First-principles data

[DFT (PBE)] InGa2AlO6 [Cm, no. 8], (100) biaxial strain, ε = +1%: lattice constant a = 12.61 Å, lattice constant b = 3.171 Å, lattice constant c = 6.021 Å, density = 5.346 g/cm³, mean distance to the nearest neighbour = 1.880 Å, shortest distance from In to its first shell of neighbours = 2.133 Å
[DFT (PBEsol)] PbSi7C8 [R3m, no. 160], (0001) biaxial strain, ε = +1%: lattice constant a = 3.182 Å, lattice constant c = 62.22 Å, density = 4.564 g/cm³, mean distance to the nearest neighbour = 1.898 Å, shortest distance from Pb to its first shell of neighbours = 2.118 Å, longest distance from Pb to its first shell of neighbours = 2.286 Å
[DFT (PBE)] SnGe5N8 [R-3m], +2% uniaxial strain along [1-100]: lattice constant a = 6.049 Å, lattice constant c = 14.72 Å, density = 6.425 g/cm³, mean distance to the nearest neighbour = 1.970 Å, shortest distance from Ge to its first shell of neighbours = 1.918 Å, longest distance from Ge to its first shell of neighbours = 2.087 Å
[DFT (PBEsol)] HgZn3S2Se2 [Amm2], +1% biaxial strain in the (010) plane: lattice constant a = 4.014 Å, lattice constant b = 7.859 Å, lattice constant c = 11.39 Å, density = 5.722 g/cm³, mean distance to the nearest neighbour = 2.395 Å, shortest distance from Se to its first shell of neighbours = 2.448 Å
[PBE+D3(BJ)] BiSbSe2Te [R3m, no. 160]: lattice constant a = 4.171 Å, lattice constant c = 28.76 Å, density = 7.086 g/cm³, mean distance to the nearest neighbour = 2.907 Å; vs experimental value: a = 4.16, c = 29.41 Å (powder XRD of crushed crystals)
[DFT (PBE)] PrFe6Ge6 [Cmcm, no. 63]: lattice constant a = 8.250 Å, lattice constant b = 17.87 Å, lattice constant c = 5.153 Å
[PBE+U] K2Co3PdO6 [C2/m, no. 12]: lattice constant a = 10.57 Å, lattice constant b = 6.090 Å, lattice constant c = 7.111 Å, β of the conventional cell = 119.6 °
[DFT (PBE)] Li2CoCl4 [Cmmm, no. 65], (001) biaxial strain, ε = -4.5%: lattice constant a = 6.980 Å, lattice constant b = 9.794 Å, lattice constant c = 3.715 Å, density = 2.806 g/cm³, mean distance to the nearest neighbour = 2.425 Å, shortest distance from Co to its first shell of neighbours = 2.390 Å; vs experimental value: Li2CoCl4 (low temperature orthorhombic, Cmmm): a = 7.139, b = 10.19, c = 3.594 Å (3.5 K, neutron powder diffraction, on the paper's own axes)